Computed values

crystal, symmetry, system, method, remark, result, measured
NiAgIn3, "P3m1, no. 156", -, PBE, -, bulk modulus 68 GPa, -
HfWO5, Pm, -, r2SCAN, -, volume 12.9 Å³ per atom, -
BiNbO4 (bismuth niobate), "P2/c, no. 13", -, HSE06@PBE, -, computed band gap 3.77 eV, BiNbO4 (phase not stated): band gap = 2.6 eV
D03 Fe3Ga, "Fm-3m, no. 225", "(110) face, slab thickness = 6.0 Å", SevenNet-0 (machine-learned potential), -, surface energy 1.73 J/m², -
ordered GaAs0.75Sb0.25, "R3m, no. 160", "tin-on-gallium substitution (site 2 of 4), dopant: Sn, 25%", PBE, doubtful, net spin moment of the cell 0.161 μB; largest spin moment on one atom 0.026 μB, -
NaAgO, F-43m, "(110) surface, 4.0 Å film", RPBE, -, electron affinity 3.84 eV, -
NaBiAsBr, "R3m, no. 160", "free-standing 2D crystal, layer count 3", PBE+D3(BJ), doubtful, work function 3.43 eV, -
MgCd3Zn2S6, "P3m1, no. 156", "neutral vacant zinc site (site 2 of 2), 36 atoms per supercell", PBE, -, mean outward shift of the defect site's first shell of neighbours 0.116 Å; largest shift of a host atom 0.240 Å, -
KO3Br, R3m, "Ba substituting for K, 25% Ba", r2SCAN, -, computed widest gap near the Fermi level 3.444 eV; computed gap between filled and empty levels 0.000 eV, -
Y2O3 (yttrium oxide), "R-3c, no. 167", "(0001) face, slab thickness = 7.6 Å", HSE06@PBE, -, ionization potential 5.22 eV, -
GdC2 (gadolinium dicarbide), "I4/mmm, no. 139", "(110) face, slab thickness = 7.8 Å", r²SCAN+rVV10, not the ground state; doubtful: it includes the strain energy of another functional's geometry, surface energy 0.90 J/m², -
Nb2Se3, "P21/m, no. 11", "(010) face, slab thickness = 6.9 Å", RPBE, doubtful: it includes the strain energy of another functional's geometry, surface energy 0.56 J/m², -
beta-tin, "I41/amd, no. 141", "(110) face, slab thickness = 10.5 Å", PBE, -, work function 4.19 eV, Sn (I41/amd): work function = 4.43 eV (contact potential difference)
LiNO3, R-3c, -, PBE, -, volume 10.0 Å³ per atom, -
ordered Hg0.5Zn0.5Se, "R3m, no. 160", biaxial ε∥ = -1% in (0001) ∥ {111}_cubic, PBEsol, -, lattice constant a 4.108 Å; lattice constant c 20.72 Å, -
ordered CaSe0.5Te0.5, "R3m, no. 160", -, HSE06@PBE, -, computed band gap 3.23 eV, -
HfWN2, "P-6m2, no. 187", -, PBE, -, lowest optical phonon at the zone centre (negative if imaginary) 122.3 cm⁻¹, -
TaWS3Te, P3m1, -, optB88-vdW, doubtful, density of states within about 0.4 eV of the Fermi level 0.389 states/eV per atom, -
ScSb3Se2Te4, "Pm, no. 6", -, PET-MAD-S 1.6+D3(BJ) (machine-learned potential), -, lowest optical phonon at the zone centre (negative if imaginary) 39.80 cm⁻¹, -
HfGeZrTiO8, "P2, no. 3", -, PBE, doubtful, mean electron mass 1.27 electron masses, -
Ti2CN, "P4/mmm, no. 123", "germanium-on-carbon substitution, 1 of 8 replaced", vdW-DF2, -, density of states within about 0.4 eV of the Fermi level 0.352 states/eV per atom, -
Ge2SiN4, P21/m, -, HSE06@PBE, -, computed band gap 4.40 eV, -
3R-zinc indium sulfide, -, "neutral vacant sulfur site (next to 3 In), 28-atom supercell, referenced to the pure elements", SevenNet-l3i5+D3(BJ) (machine-learned potential), -, defect formation energy 1.39 eV, -
Ta3CN2, Amm2, -, LDA, -, density of states within about 0.4 eV of the Fermi level 0.226 states/eV per atom, -
ordered PbS0.5Se0.5, "R-3m, no. 166", -, optB88-vdW, -, computed band gap 0.44 eV, "PbS0.5Se0.5 (alloy, Fm-3m): band gap = 0.33 eV (300 K)"
Ta3AlC2, "P63/mmc, no. 194", "neutral vacant tantalum site (3-fold site), 48-atom supercell, referenced to the pure elements", r2SCAN, -, defect formation energy 3.51 eV, -
Ni3Sn2Bi2, "C2/m, no. 12", "(001) face, slab thickness = 15.7 Å", vdW-DF, -, work function 3.91 eV, -
cinnabar-type mercury telluride, -, -, PBE, -, lattice constant a 4.693 Å; lattice constant c 10.40 Å; density 8.243 g/cm³; mean distance to the nearest neighbour 2.753 Å; shortest distance between two atoms 2.753 Å, "HgTe (coloradoite, F-43m): density = 8.0855 g/cm³ (X-ray)"
ordered Mg0.6Zn0.4O, "Immm, no. 71", "(001) face, slab thickness = 15.1 Å", PBE0@PBE, -, electron affinity 3.95 eV, -
TaNbGa6, C2/m, "(010) surface, 5.7 Å film", PBE, -, mean distance to the nearest neighbour 2.675 Å; distance between the film's outermost nuclei 3.968 Å; shortest distance between two atoms 2.586 Å, -
In3TeSeS, -, sheet, HSE06@PBE, doubtful, electron affinity 4.19 eV, -
ordered Ge0.5625Si0.4375, "Pm, no. 6", "neutral vacant germanium site (site 8 of 9), 32-atom host supercell, Ge-rich regime", PBEsol, doubtful, defect formation energy 2.46 eV, -